orthorhombic AlB7P8 (Imm2, #44) by PET-MAD-S 1.6+D3(BJ) (machine-learned potential) (remark: doubtful: it relaxed to a cell whose proportions differ from the given one's by over 8%) → ΔEf 0.11 eV atom⁻¹
stannite CdCu2Se4Sn (I-42m, #121) by PET-MAD-S 1.6 (machine-learned potential) → volume 24.6 Å³/atom; vs measured: volume = 24.26 Å³/atom (diffraction)
Ru3Pb2Se2 (R-3m) by r2SCAN → average DOS within approximately ±0.2 eV of the Fermi level 0.525 states/eV per atom, spin polarization near the Fermi level -39.42 %, maximum atom-resolved spin moment 0.639 μB
TiMoN2O2 (C2/m), -0.5% biaxial strain in the (010) plane by GLLB-SC → average electron effective mass 1.23 m0
orthorhombic ordered Hf0.75Zr0.25O2 (Amm2, #38), +1.6% strain along the [100] axis, no transverse cell relaxation by r2SCAN+rVV10 → calculated minimum direct band gap 4.912 eV
KCuCrN2 (P-4m2) by optB88-vdW → net spin moment 0.40 μ_B/atom
tetragonal AlBN2 (P-4m2, #115) by HSE06@PBE → calculated minimum direct band gap 4.435 eV
monoclinic O8ScTa2Y (Cm, #8) by SevenNet-0 (machine-learned potential) (remark: without LO-TO splitting) → highest-frequency Γ mode without LO–TO splitting 900 cm⁻¹
tetragonal GeLi2PbS4 (I-4, #82), -3% (001) biaxial strain by LAK → calculated energy gap 1.61 eV; vs measured: unstrained GeLi2PbS4 (tetragonal, I-42m): band gap = 2.41 eV
trigonal CdS2SeZn2 (P3m1, #156), constrained to the MgZn2S2Se lattice by PBEsol (remark: without LO-TO splitting) → highest-frequency Γ mode without LO–TO splitting 348 cm⁻¹
tetragonal Ge3SSe2 (I4/mmm, #139) by MS2 (remark: doubtful: it includes the strain energy of another functional's geometry) → ΔEf -0.18 eV atom⁻¹
monoclinic CN2Nb4Ta2 (C2, #5), +0.5% uniaxial strain parallel to [001] by PET-OMat-S (machine-learned potential) → E(ε) − E(0) 0.272 meV atom⁻¹, uniaxial stress σ (positive in tension) 1.256 GPa